DFT results

| Crystal | Symmetry | Case | Functional | Cell volume per atom [A^3/atom] | measured |
|---|---|---|---|---|---|
| Ra₂AcAsO₆ | Fm3̄m | - | r2SCANh | 15.8 | - |
| CoAlCl₅ | C2/c | - | r2SCAN+U | 25.5 | - |
| Pb2CuMoO6 | C2/c | - | r2SCAN meta-GGA | 17.5 | - |
| NbCo₂IrH | P4₂/mmc | - | r2SCAN meta-GGA | 10.8 | - |
| CaMnO3 | R-3c | - | r2SCAN meta-GGA | 10.2 | - |
| BeF₂ (beryllium fluoride) | I4̄ | no spin | r2SCAN+rVV10 | 18.2 | BeF2 (P6222): volume = 12.43 Å³/atom (diffraction) |
| NbVS₂ | P3̄m1 | - | DFT (PBE) | 14.6 | - |
| Sc2Rh5AlB2 | P4/mbm | - | r2SCAN meta-GGA | 13.1 | - |